First-principles data

* CaMn4Ge6 (#121), (100)-oriented surface, 9.5 Å film: HSE06 net moment 1.22 μB/atom
* FeAs, (001) film, about 9 Å thick, with Sb for the outermost As: PBEsol net moment 0.71 μB/atom
* KGdTe4 (#125): PBEsol+SOC net moment 1.15 μB/atom
* Rh3NiGa2 (#123), (110)-oriented surface, 8.4 Å film: r2SCAN+rVV10 net moment 0.33 μB/atom
* GdCuO3 (#62), (100)-oriented surface, 6.2 Å film: HISS net moment 1.40 μB/atom
* orthorhombic CuGeO3 (#51): HSE12 (remark: not the ground state) net moment 0.20 μB/atom
* HfMn2P2 (#139), (100)-oriented surface, 7.6 Å film: TM (remark: doubtful) net moment 0.46 μB/atom
* Fe4Co3 (I4/mmm), (100) surface, 4.2 Å film: r2SCAN net moment 2.57 μB/atom
* CoNiCu4 (#8), (010)-oriented surface, 3.7 Å film: r2SCAN net moment 0.46 μB/atom
* Pt3Ni4 (#160), (11-20)-oriented surface, 4.0 Å film: r2SCAN net moment 0.80 μB/atom
* Co2AlSi, (110) film, about 8 Å thick (on the ordered crystal's own axes), with Ga for the outermost Al: PBEsol net moment 0.15 μB/atom
* ilmenite NiTiO3 (#148): N12-SX net moment 0.40 μB/atom; vs measured: saturation moment per atom = 0.446 μB (in a saturating field, 1.5 K, pulsed-field magnetisation)